According to r2SCAN meta-GGA, MgCd3S2Se2 (P3m1) has a B0 of 55 GPa.
At the DFT (PBEsol) level, Mn5Fe5B4Si2 (Cm) (-2% biaxial strain in the (001) plane) shows a magnetic moment of 0.95 μ_B/atom.
According to DFT (PBE), Co₂NiAl (P6̄m2) has a magnetic moment of 0.83 μ_B/atom.
According to DFT (PBE), InAuSb₂ (R3m) has a ΔEf of 0.05 eV atom⁻¹.
According to WC, ScNiSb (F4̄3m) (lattice parameters set to LuNiSb values) has a largest local spin magnetic moment μ_spin of 0.000 μB.
According to DFT (PBEsol), TiO₂ (Pbcn) (lattice parameters set to GeO₂ values) (remark: without LO-TO splitting) has a highest Γ-point phonon frequency of 900 cm^-1. When unstrained TiO2 (P42/mnm) is measured, the highest zone-centre phonon is 828 cm⁻¹ (300 K, polarised Raman).
According to SevenNet-0 (machine-learned potential), LaLu5Al2O12 (Cm) (remark: without LO-TO splitting) has a highest Γ-point phonon frequency of 730 cm^-1.
At the DFT (PBE) level, SrMn6B4 (P-3m1) shows a largest local spin magnetic moment μ_spin of 1.930 μB.
At the DFT (PBE) level, Ni₅Te₈ (C2/m) shows a volume of 21.9 A^3/atom.
According to DFT (PBEsol), Zr3AlN (Pm-3m) (on the lattice of Ti3AlN) has a mean nearest-neighbor separation of 2.215 Å and a ⟨d⟩ from the Zr site to its 2 NNs of 2.046 Å.
According to HSE06 hybrid DFT, a 2D slab of InBiPBr (+4% in-plane biaxial strain) (remark: doubtful) has a conduction band minimum below the vacuum level of 4.94 eV.
At the RPBE level, Cs₂HfCdBr₆ (P3̄m1) shows a ΔEf of -1.57 eV atom⁻¹.
At the TPSS level, Pd shows an elastic tensor component C44 of 77.51 GPa, a ν_VRH of 0.378, a longitudinal sound speed in the polycrystalline material of 4.680 km/s, a polycrystalline transverse sound velocity of 2.075 km/s and a Debye temperature (elastic) of 283.3 K. As measured, it has a C44 of 71.2 GPa (0 K, low-temperature limit), a Poisson's ratio of 0.39 (296 K, annealed), a longitudinal speed of sound of 4540 m/s, or 4.54 km/s (fcc, 293 K), a transverse speed of sound of 2.005 km/s (cubic, 0 K) and a Debye temperature of 274 K (low-temperature value).
At the DFT (PBE) level, TiVC₂ (R3̄m) (sheared by +2.25% between the [11̄00] and [0001] axes) shows a N(E) within ~0.2 eV of EF of 0.425 states/eV per atom, an avg. Fermi velocity vF of 4.009 10⁵ m/s, a strain energy of 3.194 meV per atom and a shearing stress of 4.847 GPa.
At the EAM (force field) level, FeNi₇ (Cmmm) (+1.2% strain applied along the [001] axis) shows a strain energy of 0.967 meV per atom and a uniaxial stress (tension positive) of 2.331 GPa.
According to DFT (PBEsol), In₂GaAs₃ (I4̄m2) has a B0 of 59 GPa.